Calculated properties

According to LDA, the (101̄0) surface of HfZr₂N₃ (P3̄m1, No. 164) (8.3 Å thick) has a D(E) averaged from about 0.2 eV below to about 0.2 eV above EF of 0.495 states/eV per atom.
At the PBEsol level, the (100) surface of rutile-type palladium(II) fluoride (9.6 Å thick) shows a surface energy of 0.47 J m⁻².
According to PBE+D3(BJ), a free-standing 2D crystal of ReSSe (P3̄m1, No. 164) (3-layer slab) has a D(E) averaged from about 0.2 eV below to about 0.2 eV above EF of 0.605 states/eV per atom.
According to GFN1-xTB (tight binding), neutral interstitial hydrogen (Hᵢ) in germanium (Ge) (calculated in a cell of 32 atoms) has a D(E) averaged from about 0.4 eV below to about 0.4 eV above EF of 0.128 states/eV per atom.
According to LAK, a (001) slab of KO₄Cl (~7 Å thick) has an ionisation energy of 7.93 eV.
At the RPBE level, Al₃As₂Bi (I4̄m2, No. 119) shows a theoretical energy gap of 0.73 eV.
According to HSE06@PBE, Au substituting for Mg (site 3 of 3) in Mg5ZnO6 (C2/m) (6.67% Au) (remark: doubtful) has a theoretical largest energy gap near the Fermi level of 1.761 eV.
At the MACE-MPA-0 (machine-learned potential) level, BaZrTe₆ (Amm2, No. 38) (remark: doubtful: it includes the strain energy of another functional's geometry) shows a formation energy from the elements of -0.68 eV/atom.
According to PBEsol, the (110) surface of silicon (Si) (H-capped slab of thickness 7.7 Å) has an ionisation energy of 4.73 eV.
At the PBE level, the (110) surface of LiAg₂Ge (Fm3̄m, No. 225) (11.4 Å thick) shows a surface energy of 0.65 J m⁻².
According to PBE, gallium incorporated on the silicon sublattice (GaSi) in HfSiC₂ (R3m, No. 160) (1 in every 7, with +2.25% equibiaxial strain parallel to (0001) in the ordered crystal's frame) has a theoretical largest energy gap near the Fermi level of 1.376 eV and a theoretical energy gap between occupied and unoccupied states of 0.000 eV.
At the PBE level, a neutral titanium antisite on the nickel site (TiNi) (next to 12 Al) in Ti₂TaNi₂Al₁₁ (P4mm, No. 99) (calculated in a cell of 32 atoms) shows an average outward relaxation of the first-neighbor shell around the defect of 0.048 Å and a largest displacement of a host atom of 0.123 Å.
According to HSE06, the (112̄0) surface of PbAs₂O₆ (P3̄1m, No. 162) (7.5 Å thick) has an ionisation energy of 8.34 eV.
At the r²SCAN level, neutral interstitial hydrogen (Hᵢ) in Ba₄Ti₂PtO₁₀ (Cmce, No. 64) (34-atom supercell, referenced to the pure elements) (remark: doubtful: it includes the strain energy of another functional's geometry) shows a defect formation enthalpy ΔHf of 0.77 eV.
According to HSEsol, InGaS₂ (P3̄m1, No. 164) has a theoretical energy gap of 1.82 eV.
At the MACE-MPA-0 (machine-learned potential) level, caesium calcium bromide (CsCaBr₃) (P6₃/mmc, No. 194) shows an average volume per atom of 40.0 Å3/atom.
According to LDA, a neutral vacancy on the gallium sublattice (VGa) (site 4 of 4) in Ga₆SbBi₅ (Pmm2, No. 25) (calculated in a cell of 24 atoms) has a D(E) averaged from about 0.4 eV below to about 0.4 eV above EF of 0.357 states/eV per atom.
According to RPBE+D3, the (100) surface of cassiterite (stannic oxide) (9.7 Å thick) has a surface energy of 1.23 J m⁻².
At the r²SCAN level, LiPdGaCl₆ (P3̄1c, No. 163) shows a D(E) averaged from about 0.4 eV below to about 0.4 eV above EF of 0.482 states/eV per atom.
According to PBEsol, Ag substituting for Cu (site 1 of 3) in AlCu (P-1) (10% Ag) has a D(E) averaged from about 0.4 eV below to about 0.4 eV above EF of 0.217 states/eV per atom.
At the HSE06 level, calcium iodide (CaI₂) (P3̄m1, No. 164) shows a theoretical energy gap of 4.52 eV. As measured, CaI2 (P-3m1) has a band gap of 6.0 eV.
At the RPBE+D3 level, GaInAsSb (P3m1, No. 156) shows a theoretical energy gap between occupied and unoccupied states of 0.000 eV.
At the r²SCAN level, the (001) surface of MnNbSi2 (P21) (14.3 Å film) shows a magnetization M of 0.40 Bohr magnetons per atom.
At the PBE level, the (110) surface of Si₃C₂Ge (C222₁, No. 20) (13.6 Å thick) shows an ionisation energy of 4.58 eV.
According to LDA, the (112̄0) surface of GaAlNP (P3m1, No. 156) (6.9 Å thick) has an electron affinity of 3.80 eV.
At the PBEsol level, HfMoFe₄ (P6₃mc, No. 186) (remark: doubtful) shows a D(E) averaged from about 0.4 eV below to about 0.4 eV above EF of 1.284 states/eV per atom, a spin polarisation in the vicinity of the Fermi level of 3.12 % and a maximum spin magnetic moment on a single atom of 1.113 μB.
At the PBE+D3(BJ) level, gallium incorporated on the tin sublattice (GaSn) in TiSnTe₄ (P3m1, No. 156) (1/4 substitution) shows an energy of substitution of -0.10 eV.
At the PBEsol level, BaSiGe (I4₁md, No. 109) shows a ρ_calc of 5.056 g/cm3, a mean distance to the closest neighbouring atom of 2.713 Å, a cell length a of 4.670 Å, a lattice parameter c of 14.34 Å, a mean bond length at the Ge site for 3-fold coordination of 2.546 Å and a mean bond length at the Si site for 3-fold coordination of 2.546 Å.
At the PBEsol level, the (010) surface of In₃GaP₂As₂ (Cm, No. 8) (8.3 Å thick) shows an electron affinity of 3.94 eV.
According to vdW-DF-cx, zinc incorporated on the germanium sublattice (ZnGe) in WGeSi (I4mm, No. 107) (1/9 substitution) (remark: doubtful: it includes the strain energy of another functional's geometry) has an energy of substitution of 0.30 eV.
According to AM05, TiCoNiSi₆ (P3m1, No. 156) has a D(E) averaged from about 0.4 eV below to about 0.4 eV above EF of 0.271 states/eV per atom.
According to PBEsol, barium disilicide (BaSi₂) (P6/mmm, No. 191) has a cell length a of 4.091 Å, a lattice parameter c of 4.995 Å, a ρ_calc of 4.438 g/cm3, a mean distance to the closest neighbouring atom of 2.720 Å and a minimum atomic pair distance r_min of 2.362 Å. In experiments on BaSi2 (P6/mmm), a = 4.39, c = 4.83 Å (diffraction). In experiments on BaSi2 (orthorhombic BaSi2 type, Pnma), the density is 3.54 g/cm³.